First-principles data

When cubic CoZrF6 (Fm-3m) is calculated with HSE06, the theoretical band gap is 0.0 eV.
As measured, GaN (P63mc) has a volume of 11.52 Å³/atom (diffraction). We ran PW91 on GaN (gallium mononitride) and found that its volume is 12 Å³ per atom.